Simulation summary

Q: What does HSE06@PBE give for a (11-20) slab of wurtzite boron phosphide (film thickness 11.2 Å)?
A: The computed smallest direct gap is 2.252 eV.
As measured, BP (F-43m) has a smallest direct gap of 4.25 eV (film, photo- and electroreflectance).

Task: estimate the HSE06@PBE result for a (100) slab of monoclinic magnesium metasilicate (C2/m, no. 12) (film thickness 5.2 Å).
Answer: computed smallest direct gap 4.784 eV
Experimentally, bulk MgSiO3 (enstatite, Pbca) has a band gap of 8.8 eV (300 K, normal-incidence specular reflectance).

Task: estimate the DFT-HSE06 result for a (11-20) slab of layered hexagonal aluminum nitride (film thickness 8.3 Å).
Answer: computed smallest direct gap 3.077 eV
Experiment gives AlN (F-43m) a smallest direct gap of 5.93 eV (film, spectroscopic ellipsometry).

Task: estimate the r2SCAN+D3(BJ) result for monoclinic Hf2Sn2S3Se5 (Cm, no. 8).
Answer: computed smallest direct gap 1.457 eV